Simulation summary

compound, symmetry, case, theory, remark, result, lab value
MgMnTe2, P-4m2, -, revPBE, not the ground state, E_form -0.54 eV/atom, -
Zr3S2Se4, P-3m1, -, rev-vdW-DF2, doubtful: it includes the strain energy of another functional's geometry, E_form -1.50 eV/atom, -
Sr2NbSnO6, P4/mmm, -, LAK, doubtful: it includes the strain energy of another functional's geometry, E_form -2.79 eV/atom, -
Tl3AsSe2S, Cm, -0.8% uniaxial strain along [001], DFT-PBE, -, directional harmonic mean hole mass ⟨1/mh*⟩⁻¹ 0.451 m₀; total energy per atom referenced to zero strain 0.115 meV/atom; axial stress under uniaxial loading (tensile positive) -0.146 GPa, -
ordered Ga0.75Al0.25N, Cm, -, r2SCAN+rVV10, -, average electron effective mass 0.22 m₀, -
TaW2MoP4, Cm, +1.6% biaxial strain parallel to (001), PET-OMAD-S (machine-learned potential), -, mean atomic volume 14.7 Å^3/atom, -
LiNbBr6, R-3, -, PBE0@PBE, -, calculated smallest direct gap 3.333 eV, -
InSc3O6, R-3, -, DFT-PBE, -, bulk modulus B0 168 GPa, -
rhombohedral GeSe, R3m, -, DFT-PBEsol, -, polycrystalline shear modulus in the Voigt-Reuss-Hill approximation 35.11 GPa; Young's modulus (Voigt–Reuss–Hill average) 85.42 GPa; c11 119.9 GPa; c12 25.31 GPa; c13 31.25 GPa, -
Ni3S2, R32, +3% biaxial strain parallel to (0001), DFT-PBE, -, mean atomic volume 14.1 Å^3/atom, unstrained Ni3S2 (R32): volume = 13.50 Å³/atom (diffraction)
Y2Al3BN6, P3m1, -, LAK, -, calculated Eg 2.46 eV, -
wurtzite InAs, -, "+1% (11-20) biaxial strain, out-of-plane dimension fixed", r2SCAN+D4, doubtful: the gap is so narrow that the bands may be crossed or inverted, calculated smallest direct gap 0.033 eV, "InAs (wurtzite, P63mc): band gap = 0.48 eV (nanostructure, 10 K, polarized photocurrent spectroscopy)"
Sn3Ge3Si2, P3m1, -, DFT (r2SCAN), -, E_form 0.15 eV/atom, -
ordered Au2Ge0.5Si0.5Sb2, Amm2, -, DFT-PBEsol, -, mean atomic volume 23.0 Å^3/atom, -
Fe6Co5Ni, Cmmm, -0.5% biaxial strain parallel to (001), DFT (r2SCAN), -, total magnetic moment per atom 2.33 μ_B/atom, -
Ba2TiO4, I4/mmm, -, DFT-PBEsol, -, bulk modulus B0 116 GPa, -
InAuBr2, P3m1, -, DFT-PBE, -, calculated Eg 0.00 eV, -
PbSc2ZrO6, I-42m, -, AM05, -, calculated smallest direct gap 2.725 eV, -
C3Si2, R3m, -2% biaxial strain parallel to (11-20), DFT (LDA), -, mean atomic volume 9.1 Å^3/atom, -
TaNbC2, P-6m2, -, DFT-PBE, without LO-TO splitting, highest optical phonon frequency at Γ 670 1/cm, -
TaVN2, P3m1, -3% biaxial strain parallel to (0001), DFT-PBE, -, mean density of states in a window of roughly ±0.2 eV centred on EF 0.324 states/eV per atom; mean magnitude of the group velocity on the Fermi surface 2.366 10⁵ m/s; total energy per atom referenced to zero strain 23.08 meV/atom; mean biaxial stress (tension positive) -10.96 GPa, -
Na2Si2O5, I41/a, -, DFT-PBE, doubtful: it includes the strain energy of another functional's geometry, E_form -2.47 eV/atom, "Na2Si2O5 (phase not stated): formation enthalpy = -589.8 kcal/mol, or -2.842 eV/atom"
CuAu-ordered GaSb0.5As0.5, P-4m2, +1.5% biaxial strain parallel to (100), DFT (r2SCAN), without LO-TO splitting, highest optical phonon frequency at Γ 237 1/cm, -
TaSi2C3, Imm2, -, SevenNet-l3i5 (machine-learned potential), -, lowest optical phonon frequency at Γ (imaginary shown as negative) 151.5 1/cm, -